Computed values

## WMo3Ta2 (Cmmm)
PBEsol results
density of states within about 0.4 eV of the Fermi energy: 0.520 states/eV per atom
Hill shear modulus: 117.1 GPa
modulus of elasticity (Hill average): 306.3 GPa
highest Γ-point phonon frequency of the simulation cell: 250.2 1/cm
ΔH_mix relative to Ta5W (Cmmm) and Mo5W (Cmmm): -144.9 meV per atom
isotropic Poisson ratio (VRH): 0.308

## Sn8Ca3Ba (R32)
HISS results
density of states within about 0.4 eV of the Fermi energy: 0.169 states/eV per atom

## Ga2AlNAs2 (Cm)
r2SCAN results
density of states within about 0.4 eV of the Fermi energy: 0.076 states/eV per atom

## Ag8Au3Cu (C2/m)
LDA (VWN) results
density of states within about 0.4 eV of the Fermi energy: 0.261 states/eV per atom

## In5GaAs2Bi4 (C2), on the lattice of In5GaAs2Sb4
PBEsol results
density of states within about 0.4 eV of the Fermi energy: 0.092 states/eV per atom

## L10-ordered MnIr, +1.5% uniaxial strain along [001]
PBEsol results
density of states within about 0.4 eV of the Fermi energy: 1.000 states/eV per atom
highest Γ-point phonon frequency of the simulation cell: 283.7 1/cm
largest single-site spin moment (m_max): 2.001 μ_B
E(ε) − E(0): 3.041 meV per atom
stress along the uniaxial loading direction (positive for tension): 4.989 GPa

## Pb2Hf (P21/m)
vdW-DF-cx results
density of states within about 0.4 eV of the Fermi energy: 0.471 states/eV per atom

## La3LuNa4O4 (I4mm)
r2SCAN+D3(BJ) results
density of states within about 0.4 eV of the Fermi energy: 0.395 states/eV per atom

## Nb3Mo (C2/m)
SOGGA results
density of states within about 0.4 eV of the Fermi energy: 0.994 states/eV per atom

## GaY4Si3 (Cm)
LDA results
density of states within about 0.4 eV of the Fermi energy: 0.578 states/eV per atom
ΔH_mix relative to YGa (Cmcm) and YSi (Cmcm): -15.08 meV per atom

## Co4In3Ge (Pmmm)
PBEsol results
density of states within about 0.4 eV of the Fermi energy: 0.694 states/eV per atom
spin polarization near the Fermi level: -11.59 %
Hill shear modulus: 63.31 GPa
modulus of elasticity (Hill average): 166.3 GPa
highest Γ-point phonon frequency of the simulation cell: 268.8 1/cm
largest single-site spin moment (m_max): 0.751 μ_B

## CsCl-type PdIn
TPSS results
remark: doubtful
density of states within about 0.4 eV of the Fermi energy: 0.369 states/eV per atom

## VCu3 (I4/mmm)
HSE03 results
density of states within about 0.4 eV of the Fermi energy: 0.507 states/eV per atom

## Co10NbTa (C2/m)
SCAN+rVV10 results
density of states within about 0.4 eV of the Fermi energy: 0.622 states/eV per atom
spin polarization near the Fermi level: -41.00 %
largest single-site spin moment (m_max): 1.700 μ_B

## TiMo3S6Te2 (P3m1), +1.5% biaxial strain in the (0001) plane
r2SCAN results
density of states within about 0.4 eV of the Fermi energy: 0.197 states/eV per atom

## InCu2Ca (Pmma)
r2SCAN results
density of states within about 0.4 eV of the Fermi energy: 0.397 states/eV per atom

## CrTi2N (P-3m1), on the lattice of Hf2CrN
AM05 results
density of states within about 0.4 eV of the Fermi energy: 0.969 states/eV per atom
largest single-site spin moment (m_max): 2.850 μ_B

## WMoV2 (Pmmm)
optB86b-vdW results
density of states within about 0.4 eV of the Fermi energy: 0.938 states/eV per atom

## SnAu2Sb2 (C2/m)
optPBE-vdW results
density of states within about 0.4 eV of the Fermi energy: 0.489 states/eV per atom

## AuAgPt8 (P2/m)
OFR2 results
density of states within about 0.4 eV of the Fermi energy: 1.214 states/eV per atom
ΔH_mix relative to Pt4Ag (R-3m) and Pt4Au (R-3m): -6.717 meV per atom

## Pd2CaAs2P2 (Immm)
BEEF-vdW results
density of states within about 0.4 eV of the Fermi energy: 0.261 states/eV per atom
highest Γ-point phonon frequency of the simulation cell: 405.6 1/cm

## NiMoGe (Pnma)
PBEsol results
density of states within about 0.4 eV of the Fermi energy: 0.752 states/eV per atom
Hill shear modulus: 67.47 GPa
modulus of elasticity (Hill average): 184.1 GPa
isotropic Poisson ratio (VRH): 0.364
aggregate compressional wave velocity V_P: 5.762 km s⁻¹
speed of sound (shear waves, polycrystal): 2.663 km s⁻¹

## Pd2NbTa (P4/mmm)
PBEsol results
density of states within about 0.4 eV of the Fermi energy: 0.720 states/eV per atom
highest Γ-point phonon frequency of the simulation cell: 231.8 1/cm
ΔH_mix relative to NbPd (P4/mmm) and TaPd (P4/mmm): -3.468 meV per atom

## SnRu2Mn (R-3m)
HSE06 results
density of states within about 0.4 eV of the Fermi energy: 0.420 states/eV per atom
largest single-site spin moment (m_max): 4.079 μ_B
expt.: SnRu2Mn (Fm-3m): ordered moment 3.4 μB (for Mn, 15 K, neutron powder diffraction)